Nb2Co (space group I4/mcm) by DFT (r2SCAN) => V/N 15 Å^3/atom
Hf2TcIr (space group Fm-3m, #225) by DFT (r2SCAN) => V/N 17 Å^3/atom
NiAsO3 (space group P-1, #2) by r²SCAN+U => V/N 12 Å^3/atom
CaAg2SnS4 (space group P-42m, #111) by DFT (r2SCAN) => V/N 26 Å^3/atom
MgCoTi(PO4)3 (space group R3c) by r²SCAN+U => V/N 12 Å^3/atom
Fe7Si4O16 (space group P2_1/c, #14) by r²SCAN+U => V/N 11 Å^3/atom
Y3Cu6Sn5 (space group Immm) by DFT (r2SCAN) => V/N 19 Å^3/atom
nickel carbonate (space group R-3c, #167) by B3LYP => V/N 9 Å^3/atom; vs experiment: volume = 8.98 Å³/atom (diffraction)
MgGa2Te2S2 (space group P-3m1, #164) by r²SCAN+rVV10 => V/N 26 Å^3/atom
hexagonal potassium hexafluoromanganate(IV) by hybrid DFT (HSE06) => V/N 15 Å^3/atom
Ca6MnO8 (space group Fm-3m, #225) by DFT (r2SCAN) => V/N 14 Å^3/atom
Pb3GeO5 (space group P2_1, #4) by hybrid DFT (HSE06) => V/N 18 Å^3/atom; vs experiment: volume = 16.69 Å³/atom (diffraction)
AuSbF6 (space group P-1, #2) by PBE0 => V/N 21 Å^3/atom
gold(I,III) chloride (space group P-1, #2) by r²SCAN+rVV10 => V/N 25 Å^3/atom; vs experiment: volume = 25.38 Å³/atom (diffraction)
ordered In0.5Ga0.5N (space group Pmc2_1, #26) by DFT (r2SCAN) => V/N 13 Å^3/atom
KBaCu2Te4 (space group I4mm, #107) by r²SCAN+rVV10 => V/N 29 Å^3/atom
CoAs2 (space group P21/c) by r²SCAN+rVV10 => V/N 15 Å^3/atom; vs experiment: volume = 15.42 Å³/atom (diffraction)
Cs2Mg3SnP4 (space group Cm, #8) by HSEsol => V/N 27 Å^3/atom
Y2CuGaGe2 (space group P-6m2, #187) by DFT (r2SCAN) => V/N 20 Å^3/atom
Ca3BN3 (space group P4/mmm, #123) by hybrid DFT (HSE06) => V/N 15 Å^3/atom; vs experiment: volume = 14.78 Å³/atom (diffraction)
SrTi2O5 (space group Pnma, #62) by r²SCANh => V/N 13 Å^3/atom; vs experiment: SrTi2O5 (Cmm2): volume = 24.65 Å³/atom (diffraction)
SnGe3 (space group P-4m2) by DFT (r2SCAN) => V/N 26 Å^3/atom
TlCu4S3 (space group P4/mmm) by DFT (r2SCAN) => V/N 18 Å^3/atom
HfSiAs (space group P4/nmm, #129) by r²SCAN+rVV10 => V/N 18 Å^3/atom
HfIrAl5 (space group P4/mmm) by DFT (r2SCAN) => V/N 17 Å^3/atom
NiAuSb4 (space group P2_1/c, #14) by DFT (r2SCAN) => V/N 23 Å^3/atom
CsMg4P3 (space group P4/mmm) by hybrid DFT (HSE06) => V/N 25 Å^3/atom
L12 Cu3Au by DFT (r2SCAN) => V/N 13 Å^3/atom; vs experiment: volume = 13.08 Å³/atom (diffraction)
Sc2VO4 (space group C2/m, #12) by r²SCAN+U => V/N 12 Å^3/atom
Na3Mg2Sn (space group I4_1/amd, #141), non-spin-polarized by DFT (r2SCAN) => V/N 25 Å^3/atom
AgZn2AlSe4 (space group I-42m, #121) by DFT (r2SCAN) => V/N 24 Å^3/atom
α-calcium pentafluoroaluminate by r²SCAN+rVV10 => V/N 13 Å^3/atom; vs experiment: volume = 13.09 Å³/atom (diffraction)